First-principles data

compound	symmetry	experiment	functional	remark	ω_max(Γ) [1/cm]
NbMoB4	P6/mmm	-	SevenNet-l3i5 (machine-learned potential)	without LO-TO splitting	753
HfTiH4	R-3m	-	PBE	without LO-TO splitting	1361
chromium vanadate (CrVO4)	I4_1md	CrVO4 (Cmcm): highest zone-centre phonon 930 cm⁻¹ (powder, Raman spectroscopy)	SevenNet-0 (machine-learned potential)	without LO-TO splitting	720
Sc2BiO4Br	P4/mmm	-	PBE	without LO-TO splitting	486
Al5N2P2As	R3m	-	SevenNet-0 (machine-learned potential)	without LO-TO splitting	692
GaAl4As3Sb2	R3m	-	PBEsol	without LO-TO splitting	362
ordered GeTe0.5Se0.5	R3m	-	PBEsol	without LO-TO splitting	186
BiSbSeTe2	P2/m	-	r2SCAN+D3(BJ)	without LO-TO splitting	174
WRuO4	Cmmm	-	PBE	without LO-TO splitting	736
CoNiB2	C2/m	-	MACE-MPA-0 (machine-learned potential)	without LO-TO splitting	701
AgCuIn4	I422	-	PBE	without LO-TO splitting	159
MnFe2Co2	C2/m	-	MEAM (force field)	doubtful: it relaxed to a cell whose proportions differ from the given one's by over 8%; without LO-TO splitting	287
PbSnSSe	R3m	-	PBE	without LO-TO splitting	181
ordered Ga0.8Al0.2P	R3m	-	MACE-MPA-0 (machine-learned potential)	without LO-TO splitting	427
ordered Cd0.4Hg0.2Zn0.4S	R3m	-	PET-MAD-S 1.6 (machine-learned potential)	without LO-TO splitting	336
InGaS3	R32	-	PET-MAD-S 1.6 (machine-learned potential)	without LO-TO splitting	361
TiCuAl4	P4/nmm	-	EAM (force field)	doubtful: it relaxed to a cell whose proportions differ from the given one's by over 8%; without LO-TO splitting	283
Ti2CoAuGe2	Pmn2_1	-	MACE-MPA-0 (machine-learned potential)	without LO-TO splitting	268
MoSeTe	R3m	-	LDA	without LO-TO splitting	323
Ti3Co2NiSi3	Amm2	-	MACE-MPA-0 (machine-learned potential)	without LO-TO splitting	407
MoGeSi	I4mm	-	SevenNet-0 (machine-learned potential)	without LO-TO splitting	295
In2GaPAs2	Imm2	-	PBE	without LO-TO splitting	306
ordered Mg0.5Cd0.5Cl2	C2/m	-	PET-OMAD-S+D3(BJ) (machine-learned potential)	without LO-TO splitting	304
OsRuB4	Pmm2	-	PBEsol	without LO-TO splitting	846